Simulation summary

Li2AuGe (F-43m) by r2SCAN meta-GGA -> volume 14.7 A^3/atom; vs observed: volume = 14.68 Å³/atom (diffraction)
Cs2LiAsO4 (Cmc2_1) by r2SCAN meta-GGA -> volume 18.8 A^3/atom; vs observed: volume = 18.69 Å³/atom (diffraction)
Li4RaAs2 (R-3m) by r2SCAN meta-GGA -> volume 21.5 A^3/atom
MnGa2TeO8 (Cmmm) by r2SCAN+U -> volume 10.2 A^3/atom
VFeRuSi (F-43m) by r2SCAN meta-GGA -> volume 12.2 A^3/atom
ordered TlTe0.5S1.5 (Pnma) by r2SCAN+rVV10 -> volume 27.2 A^3/atom; vs observed: volume = 27.41 Å³/atom (293 K, diffraction)
Y4Sb2AsTe (P2/m) by r2SCAN+rVV10 -> volume 28.1 A^3/atom
Mg3Pd4Au (Pmmm) by r2SCAN meta-GGA -> volume 15.8 A^3/atom
La4Te2SeS (P2/m) by r2SCAN+rVV10 -> volume 30.1 A^3/atom
AgF3 (P6_122) by r2SCAN meta-GGA -> volume 14.1 A^3/atom
YCoF7 (P2_1/c) by r2SCAN+U -> volume 12.7 A^3/atom
Pd2SbTe2 (P6_3/mmc) by r2SCAN+rVV10 -> volume 22.9 A^3/atom
Sc3Zn4In2 (C2/m) by r2SCAN meta-GGA -> volume 19.2 A^3/atom
SrPdO(PO4) (C2/c) by r2SCAN meta-GGA -> volume 13.0 A^3/atom
RbKAuAs (Ama2) by r2SCAN+rVV10 -> volume 30.3 A^3/atom
RbNdF4 (Pnma) by r2SCAN meta-GGA -> volume 16.0 A^3/atom
Ca6Cu2Sn7 (C2/m) by r2SCAN meta-GGA -> volume 26.6 A^3/atom; vs observed: volume = 26.78 Å³/atom (293 K, diffraction)
TlAlP2O7 (P21/c) by r2SCAN meta-GGA -> volume 12.8 A^3/atom
Cs2IrF7 (C2/c) by r2SCAN meta-GGA -> volume 18.3 A^3/atom
K2EuTa5O15 (Pbam) by r2SCAN meta-GGA -> volume 13.4 A^3/atom; vs observed: K2EuTa5O15 (P4/mbm): volume = 13.16 Å³/atom (diffraction)
Pd6CuAg (P4/mmm) by r2SCAN meta-GGA -> volume 14.8 A^3/atom
C10H18BF3NO3PS (P-1) by r2SCAN+rVV10 -> volume 9.5 A^3/atom
La7Ru2Ag2 (Cmmm) by r2SCAN meta-GGA -> volume 30.9 A^3/atom
CrHI4 (C2/c) by r2SCAN+U+rVV10 -> volume 36.6 A^3/atom